Computed values

* cubic NiRuNbMg (space group F-43m, cubic): BEEF-vdW volume 15.0 Å³ per atom
* CuAgSiSe3 (space group P1): PET-OMat-S (machine-learned potential) volume 23.3 Å³ per atom
* hexagonal GaNiPtSc (space group P6_3mc, hexagonal): MACE-MPA-0 (machine-learned potential) volume 16.1 Å³ per atom
* triclinic Au4Ni4Y5La (space group P1, triclinic): GGA-PBEsol volume 20.8 Å³ per atom
* tetragonal Rb2AsOF5 (space group I4mm, tetragonal): HSE volume 18.3 Å³ per atom
* Ga3AlN3As (space group Pm): rMS-RPBEl volume 13.8 Å³ per atom
* triclinic ordered Cd0.75Hg0.25S0.75Te0.25 (space group P1, triclinic): SevenNet-l3i5 (machine-learned potential) volume 28.7 Å³ per atom
* orthorhombic Ni3Fe2Mn5 (space group Cmmm, orthorhombic): r²SCAN (remark: doubtful: this method may have relaxed the cell to another structure than the given one) volume 12.7 Å³ per atom
* monoclinic ordered Cs2As0.5P2.5 (space group Cm, monoclinic): HSE volume 37.4 Å³ per atom
* monoclinic AlVO3 (space group P2_1/m, monoclinic): PET-OMat-S+D3(BJ) (machine-learned potential) (remark: not the ground state) volume 11.0 Å³ per atom
* trigonal BeBaPH (space group P3m1, trigonal): GGA-PBEsol volume 16.8 Å³ per atom
* tetragonal PdPt2Ni2Ru (space group I-4m2, tetragonal): N12 (remark: doubtful) volume 13.3 Å³ per atom
* monoclinic ordered Sn0.5Ge0.5TeS (space group C2, monoclinic): GGA-PBEsol volume 30.5 Å³ per atom
* orthorhombic Zn2MgS2Se (space group Imm2, orthorhombic): SOGGA volume 21.2 Å³ per atom
* orthorhombic CoFe (space group Pmma, orthorhombic): MEAM (force field) volume 11.6 Å³ per atom; vs experiment: CoFe (Pm-3m): volume 11.66 Å³/atom (diffraction)
* hexagonal Al5BN6 (space group P-62m, hexagonal): r²SCAN+rVV10 volume 11.8 Å³ per atom